When a (001)-oriented WGeSi surface (Cmcm) (11.6 Å thick) is calculated with DFT (PBEsol), the DOS within ~0.2 eV of EF is 0.632 states/eV per atom.

When a (100)-oriented C54 TiGe2 surface (Fddd) (11.2 Å thick) is calculated with DFT (PBEsol), the DOS within ~0.2 eV of EF is 0.641 states/eV per atom.

When a (10-10) slab of stumpflite (PtSb) (7.3 Å thick) is calculated with vdW-DF-C09, the DOS within ~0.2 eV of EF is 0.681 states/eV per atom.

We ran PW91 on Cu2Sb-type AlMnGe (P4/nmm) and found that its DOS within ~0.2 eV of EF is 0.502 states/eV per atom, its spin polarization near the Fermi level is -49.23 % and its maximum local spin moment is 1.761 Bohr magnetons. Experiment gives it an ordered moment of 1.4 μB (powder, for Mn, neutron diffraction).

When the Al-Mo compound AlMo (Cmmm) is calculated with DFT (PBEsol), the DOS within ~0.2 eV of EF is 0.589 states/eV per atom and the average Fermi velocity is 6.497 10⁵ m/s.

When a (110) slab of Ru-Fe-Ni compound RuFe2Ni (P4/mmm) (8.4 Å thick) is calculated with r2SCAN meta-GGA (remark: doubtful: the cells may differ in a second way, such as a distortion that only some of them made, so their differences needn't come from the stated change), the DOS within ~0.2 eV of EF is 0.988 states/eV per atom, the spin polarization near the Fermi level is 1.54 % and the maximum local spin moment is 3.146 Bohr magnetons.

We ran DFT (PBE) on a (0001)-oriented hcp Zn surface (11.6 Å thick) and found that its DOS within ~0.2 eV of EF is 0.189 states/eV per atom.

When a (010)-oriented Ti3CN2 surface (Cmmm) (19.1 Å thick) is calculated with rev-vdW-DF2, the DOS within ~0.2 eV of EF is 0.355 states/eV per atom.

We ran DFT (PBEsol) on the (010) surface of TiGeSi (Fdd2) (10.7 Å film) and found that its DOS within ~0.2 eV of EF is 0.643 states/eV per atom.

We ran revPBE on a (110)-oriented B2 RhMg surface (13.1 Å thick) and found that its DOS within ~0.2 eV of EF is 0.746 states/eV per atom.

We ran DFT (PBE) on Ni2GeSi (Pmm2) and found that its DOS within ~0.2 eV of EF is 0.310 states/eV per atom and its average Fermi velocity is 5.822 10⁵ m/s.

We ran DFT (PBE) on a (110)-oriented half-Heusler BiPtLu surface (7.1 Å thick) and found that its DOS within ~0.2 eV of EF is 0.309 states/eV per atom.